crystal	space group	case	functional	remark	calculated bandgap [eV]	experiment
BaNiOSe	Cmcm, no. 63	-	PBEsol	-	0.00	-
chalcopyrite ZnSiAs2	I-42d	-	WC	-	1.06	band gap 1.7 eV
ordered TiPtGe0.5Si0.5	R3m, no. 160	-1% biaxial strain in the (11-20) plane	PBE0	-	2.32	-
W3MoS4Se4	Cm	-	GFN1-xTB (tight binding)	-	1.33	-
B3 AlSb	-	-1% uniaxial strain along [111]	GLLB-SC	-	2.00	unstrained AlSb (F-43m): band gap 1.63 eV (300 K, bulk)
Pb3SSe2	P-3m1, no. 164	-	HSE06	-	0.89	-
BiInSe3	-	free-standing 2D crystal, +3.6% uniaxial strain in its plane, at right angles to a shortest lattice vector, other dimensions held	HSE06@PBE	-	1.21	-
ordered SrHf0.5Zr0.5O3	I4/m, no. 87	+0.8% biaxial strain in the (001) plane	HSE06	-	5.45	-
KBaZrNbO6	F-43m, no. 216	-	HSE06@PBE	-	4.22	-
Mo2S3Se	P3m1	at 1.5 GPa	LDA	-	0.65	Mo2S3Se (alloy, P63/mmc): optical gap 1.79 eV (1 layer, photoluminescence)
Cs2SnBrI5	I4mm, no. 107	-	r2SCAN	-	0.35	Cs2SnBrI5 (alloy, Fm-3m): optical gap 1.38 eV (film, UV-vis-NIR absorption edge)
CrV3O6	R3m, no. 160	on the lattice of TiV3O6	PBE	doubtful	0.00	-
ordered GaTe0.75S0.25	P3m1, no. 156	-3% biaxial strain in the (0001) plane, other dimensions held	PBE0@PBE	-	1.60	-
low cristobalite (SiO2)	-	+1.2% uniaxial strain along [100]	PBE0@PBE	-	8.14	unstrained SiO2 (phase not stated): band gap 9.0 eV (indirect)
pyrite-type PtSb2	-	-	HSE03	-	0.00	band gap 0.1 eV (pyrite, indirect, optical absorption)
KAgSeO6	P312, no. 149	at 12 GPa	HSE06	-	2.20	-